First-principles data

Compound	Symmetry	System	Theory	Remark	Work function [eV]	measured
WN	-	(11-20) slab, ~7 Å thick	DFT-PBE	-	4.52	-
Fe3InO4Cl4	-	two-dimensional crystal	RPBE	not the ground state	6.31	-
TiFe	Pm-3m	(110) surface, 6.2 Å film	DFT-PBEsol	doubtful	4.60	-
Ta2ZrN3	P-62m	(10-10) surface, 13.7 Å film	DFT-PBE	-	4.74	-
Sn2S2SeTe	-	two-dimensional crystal	DFT-PBEsol	doubtful	5.12	-
Cu2Ti	-	(001) slab, ≈9-Å-thick layer with the outermost Cu substituted by Ru, indices in the ordered crystal's lattice basis	DFT-r2SCAN	-	4.54	-
Sn4Cu3Au	#12	(0 1 0) surface, 10.7 Å thick	DFT-r2SCAN	-	4.41	-
InScN2	#123	(1 1 0) surface, 6.8 Å thick	DFT-PBEsol	-	3.88	-
AlSb	#166	two-dimensional crystal, layer count 1	optB88-vdW	doubtful	4.72	AlSb (zincblende, F-43m): work function = 4.86 eV
fcc Ir	Fm-3m	(001) surface, 5.8 Å film	AM05	-	5.38	work function = 5.67 eV (fcc, single crystal, (001) face)
Sn2Cd2Ni3	#12	(1 1 0) surface, 7.7 Å thick	DFT (LDA)	-	4.31	-
NbZr3C4	#166	(11-20) surface, 6.6 Å thick	DFT-PBE	-	3.24	-
NaTl-type LiZn	Fd-3m	(111) surface, 7.1 Å film	revPBE	-	2.25	-
Ni3Pt	-	(111) slab, thickness of about 8 Å, with substitution of the outermost Pt by Ge	DFT-PBEsol	-	5.01	-
Ni2Fe3	#69	(0 1 0) surface, 3.8 Å thick	DFT-PBEsol	-	4.82	-
bcc In	-	(1 1 0) surface, 10.8 Å thick	DFT-PBE	-	3.74	In (tetragonal, I4/mmm): work function = 4.12 eV
delafossite CoPdO2	-	(11-20) surface, 4.2 Å thick	DFT-PBE	-	4.53	CoPdO2 (R-3m): work function = 7.8 eV (single crystal, (0001) face, scanning tunnelling microscopy)
AlCuCo	-	(100) slab, thickness of about 7 Å, with substitution of the outermost Al by In	DFT-PBE	-	4.26	-
Ta3B4	Immm	(010) surface, 8.2 Å film	DFT-r2SCAN	-	4.65	-
Al2CuTi	#44	(1 0 0) surface, 4.1 Å thick	DFT-PBE	-	4.13	-
Ni2Cu3	-	(001) film, about 13 Å thick ({110} on the underlying cubic axes)	PW91	doubtful	4.57	-
TiSnS4	Cm	sheet, 2 layers	DFT (LDA)	-	6.47	-
palladosilicide (Pd2Si)	-	(10-10) surface, 16.7 Å thick	DFT-PBEsol	-	4.74	Pd2Si (P-62m): work function = 5.1 eV
Co3PtPd2O6	#12	(1 0 0) surface, 14.7 Å thick	DFT-r2SCAN	-	4.93	-